First-principles data

crystal & space group & system & theory & remark & result & expt. \\
\hline
CMo$_{2}$ & P$\bar{3}$m1 & (10$\bar{1}$0) in-plane biaxial strain of +1.5%, no out-of-plane cell relaxation & PET-OMAD-S (machine-learned potential) & without LO-TO splitting & highest Γ-point phonon frequency 621 cm^-1 & - \\
Mg$_{3}$NbIr$_{4}$ & P4/mmm & - & SevenNet-0 (machine-learned potential) & without LO-TO splitting & highest Γ-point phonon frequency 327 cm^-1 & - \\
WIn$_{2}$BiO$_{8}$ & Cmmm & - & r2SCAN & - & lowest Γ-point phonon frequency excluding acoustic modes (imaginary reported as negative) 43.21 cm^-1 & - \\
NiAlP & F$\bar{4}$3m & - & HISS & - & V/N 13.0 Å³/atom & - \\
InGa$_{2}$B$_{2}$As$_{5}$ & Imm2 & - & optB88-vdW & doubtful: it includes the strain energy of another functional's geometry & formation energy -0.01 eV per atom & - \\
rhombohedral BaBiO$_{3}$ & - & - & HSE06 & doubtful: the cell's symmetry or starting geometry may have kept it from a lower structure & calculated lowest direct bandgap 2.088 eV & - \\
Sc$_{2}$InYN$_{4}$ & Cmmm & - & rev-vdW-DF2 & - & formation energy -1.44 eV per atom & - \\
ZrV$_{3}$C$_{4}$ & Pm$\bar{3}$m & - & GFN1-xTB (tight binding) & - & lowest Γ-point phonon frequency excluding acoustic modes (imaginary reported as negative) 144.5 cm^-1 & - \\
NiSnF6 & R-3 & - & r2SCAN & without LO-TO splitting & highest Γ-point phonon frequency 612 cm^-1 & - \\
ZrNbC & P-62m & on the lattice of ZrWC & WC & - & calculated energy band gap 0.00 eV & - \\
Ca$_{2}$La$_{2}$Ir & P4/mmm & - & vdW-DF-C09 & - & DOS near E$_{F}$ (about ±0.2 eV) 0.789 states/eV per atom & - \\
Ta$_{2}$Mo & P4/mmm & - & BEEF-vdW & - & V/N 17.4 Å³/atom & - \\
Sc$_{2}$RuNi & P4/mmm & 20 GPa & SevenNet-0 (machine-learned potential) & - & lowest Γ-point phonon frequency excluding acoustic modes (imaginary reported as negative) 76.07 cm^-1 & - \\
Sc$_{3}$HfZr$_{2}$Ni$_{6}$ & C2/m & - & r2SCAN & - & V/N 15.9 Å³/atom & - \\
CaRhSn & P4/nmm & - & PBEsol & - & lowest Γ-point phonon frequency excluding acoustic modes (imaginary reported as negative) 92.23 cm^-1 & - \\
Fe & Fm$\bar{3}$m & 5 GPa & r2SCAN & doubtful & V/N 9.8 Å³/atom & Fe (Fm-3m) at ambient pressure: volume 11.58 Å³/atom (diffraction) \\
MgZrZn & P4/nmm & - & PBEsol & - & ρλ perpendicular to the c-axis 11.31 10⁻¹⁶ Ω m²; product of resistivity and electron mean free path along the c direction 29.62 10⁻¹⁶ Ω m²; polycrystalline Poisson's ratio ν (Hill average) 0.269; longitudinal sound velocity v$_{l}$ (polycrystalline) 4.804 km s⁻¹; polycrystalline transverse sound velocity 2.699 km s⁻¹; Debye characteristic temperature from elastic data 334.7 K & - \\
Bi$_{3}$AlS$_{6}$ & R3m & - & rVV10 & - & hole effective mass m$_{h}$* harmonically averaged over directions 0.550 m₀ & - \\
Bi$_{2}$In$_{2}$S$_{5}$O & P1 & - & r2SCAN & - & V/N 23.4 Å³/atom & - \\
RbCsPb2As2 & C2/m & - & HSE06 & - & incompressibility 24 GPa & - \\
LiCa$_{2}$BiO & P4/mmm & - & rMS-RPBEl & - & hole effective mass m$_{h}$* harmonically averaged over directions 0.120 m₀ & - \\
Cs$_{2}$AuBr & Cmcm & - & PET-MAD-S 1.6 (machine-learned potential) & - & formation energy -1.22 eV per atom & - \\
hexagonal Ni$_{3}$In & - & - & PBEsol & - & V/N 12.5 Å³/atom & - \\
BiNbO$_{4}$ & C2/c & (001) in-plane biaxial strain of -1% & HSE06 & without LO-TO splitting & highest Γ-point phonon frequency 772 cm^-1 & unstrained BiNbO4 (Pnna): highest zone-centre phonon 894 cm⁻¹ (powder, Raman scattering at room temperature) \\